Q: What does r²SCAN+rVV10 give for B1 yttrium antimonide?
A: The V/N is 30 Å3/atom.
Measurements on YSb (Fm-3m) find a volume of 29.28 Å³/atom (diffraction).

Q: What does r²SCAN+rVV10 give for monoclinic NbAsO3 (P21, monoclinic)?
A: The V/N is 14 Å3/atom.